First-principles data

Calculations on Co2Pd8Ga (C2/m, monoclinic) with r2SCAN meta-GGA yield a total magnetic moment per atom of 0.52 Bohr magnetons per atom.
Calculations on CuFeO2 (P63/mmc, hexagonal) (90° magnetic spiral) with AM05+U (remark: doubtful: it relaxed to a cell whose proportions differ from the given one's by over 8%) yield a total magnetic moment per atom of 0.00 Bohr magnetons per atom. As measured, CuFeO2 (delafossite, rhombohedral, R-3m) has a saturation moment per atom of 1.25 μB (powder, in a saturating field, 8 K, pulsed-field magnetization).
With r2SCAN+SOC, we obtain for Ta4TiCrFe2 (P4/mmm, tetragonal) a total magnetic moment per atom of 0.11 Bohr magnetons per atom.
With r2SCAN meta-GGA, we obtain for TiCoPtZn (F-43m, cubic) (remark: not the ground state) a total magnetic moment per atom of 0.26 Bohr magnetons per atom.
Calculations on Fe7Sn7F34 (C2/m, monoclinic) with HSE06 hybrid DFT (remark: not the ground state) yield a total magnetic moment per atom of 0.71 Bohr magnetons per atom.
Calculations on La2NiZrO6 (R-3, rhombohedral) (keeping the La2NiTiO6 lattice) with HSEsol yield a total magnetic moment per atom of 0.20 Bohr magnetons per atom.
Calculations on TaMnIrNi (Pmmm, orthorhombic) (keeping the VMnIrNi lattice) with WC yield a total magnetic moment per atom of 0.30 Bohr magnetons per atom.
With HSE06 hybrid DFT, we obtain for Co4Al3Si (P4/mmm, tetragonal) (P = 2.5 GPa) a total magnetic moment per atom of 0.19 Bohr magnetons per atom.
Calculations on TaNi4 (R-3m) with HSE06 hybrid DFT yield a total magnetic moment per atom of 0.62 Bohr magnetons per atom.
With revTPSS, we obtain for VSTe (I212121, orthorhombic) a total magnetic moment per atom of 0.33 Bohr magnetons per atom.
Calculations on PuIr3B2 (P6/mmm, hexagonal) (under biaxial strain of +0.8% in the (0001) plane) with HSE12s yield a total magnetic moment per atom of 0.92 Bohr magnetons per atom.
Calculations on Pb2MnNSb (P4/mmm, tetragonal) (keeping the Pb2CaNSb lattice) with SCAN yield a total magnetic moment per atom of 1.02 Bohr magnetons per atom.
With r2SCAN meta-GGA, we obtain for Sr3V2Se7 (I4/mmm, tetragonal) a total magnetic moment per atom of 0.19 Bohr magnetons per atom.
Calculations on FeAlSe3 (Cmc21, orthorhombic) with DFT (PBEsol) yield a total magnetic moment per atom of 0.16 Bohr magnetons per atom.
With HSE06 hybrid DFT, we obtain for ErFeC2 (Amm2) a total magnetic moment per atom of 1.32 Bohr magnetons per atom.
Calculations on LaTa2Fe3 (P4/mmm, tetragonal) (FM state) with r2SCAN meta-GGA yield a total magnetic moment per atom of 0.33 Bohr magnetons per atom.
Calculations on Ag2CoI4 (P-42m, tetragonal) (++− spin pattern) with r2SCAN+rVV10 yield a total magnetic moment per atom of 0.14 Bohr magnetons per atom.
With MS-PBEl, we obtain for CoPd5 (R32, rhombohedral) a total magnetic moment per atom of 0.67 Bohr magnetons per atom.
Calculations on CdV2O4 (Cmcm, orthorhombic) with HSE06 hybrid DFT (remark: not the ground state; doubtful: it relaxed to a cell whose proportions differ from the given one's by over 8%) yield a total magnetic moment per atom of 0.57 Bohr magnetons per atom.
With r2SCAN meta-GGA, we obtain for Ru3Co2 (I4/mmm, tetragonal) (uniaxial strain ε = -1.2% along [001]) (remark: doubtful: it relaxed to a cell whose proportions differ from the given one's by over 8%) a total magnetic moment per atom of 1.05 Bohr magnetons per atom.
Calculations on Ta3NbCo8Ga4 (Pm-3m, cubic) (ferromagnetic (111) sheets with alternating magnetization) with MS-B86bl yield a total magnetic moment per atom of 0.00 Bohr magnetons per atom.
With AM05, we obtain for PuFe3B2 (P6/mmm, hexagonal) a total magnetic moment per atom of 0.00 Bohr magnetons per atom.
With DFT (PBEsol), we obtain for Ni3Co4Ag (Cm, monoclinic) a total magnetic moment per atom of 1.05 Bohr magnetons per atom.
Calculations on CrTe (I-4m2, tetragonal) with DFT (PBEsol) (remark: not the ground state) yield a total magnetic moment per atom of 0.00 Bohr magnetons per atom. Measurements on CrTe (hexagonal pyrrhotite structure, P63/mmc) find a saturation moment per atom of 1.2 μB (0 K).